Task: estimate the DFT (r2SCAN) result for La5V2O12 (C2/m) (FM).
Answer: volume 14.8 Å3/atom

Task: estimate the DFT-PBEsol result for In3GaAl3P7 (R3m) (biaxially strained by -2% in the (0001) plane).
Answer: volume 21.8 Å3/atom

Task: estimate the SOGGA11 result for Rh4CoNiAl6 (C2/m).
Answer: volume 13.1 Å3/atom

Task: estimate the DFT (r2SCAN) result for V3Zn (Pm-3m).
Answer: volume 13.4 Å3/atom

Q: What does hybrid DFT (HSE06) give for Ti2Pd2GaSb (Fdd2)?
A: The volume is 18.4 Å3/atom.

Task: estimate the HSE03 result for CdMg2ZnS4 (P3m1).
Answer: volume 22.7 Å3/atom

Task: estimate the r2SCAN+rVV10 result for SrCaPd2Al6 (Amm2).
Answer: volume 20.1 Å3/atom

Task: estimate the DFT-PBEsol result for D0a NbPt3.
Answer: volume 15.4 Å3/atom
When NbPt3 (P21/m) is measured, the volume is 15.35 Å³/atom (diffraction).

Task: estimate the DFT-PBEsol result for CoGe (P63/mmc) (initial space group P63/mmc).
Answer: volume 13.2 Å3/atom

Q: What does rVV10 give for In4PbGe3Te4 (Pm) (biaxially strained by +2.25% in the (001) plane)?
A: The volume is 35.5 Å3/atom.

Q: What does HISS+SOC give for Sc3Pd2In4 (P-6)?
A: The volume is 20.3 Å3/atom.

Q: What does HISS give for BaNiCu2 (R-3m)?
A: The volume is 21.1 Å3/atom.

Task: estimate the DFT-PBEsol result for Hf4GaGeC2 (P-6m2).
Answer: volume 15.8 Å3/atom

Task: estimate the CHGNet 0.3.0+D3(BJ) (machine-learned potential) result for ScGaNb2O8 (P-1) (+1.5% biaxial strain in the (010) plane).
Answer: volume 11.5 Å3/atom

Task: estimate the SevenNet-l3i5 (machine-learned potential) result for D03 Fe3Ga (Fm-3m).
Answer: volume 11.9 Å3/atom
In the lab, Fe3Ga (Pm-3m) shows a volume of 12.67 Å³/atom (diffraction).

Task: estimate the PET-OMat-S (machine-learned potential) result for SrLaPt2P2 (P-3m1) (-1% biaxial strain in the (0001) plane).
Answer: volume 21.6 Å3/atom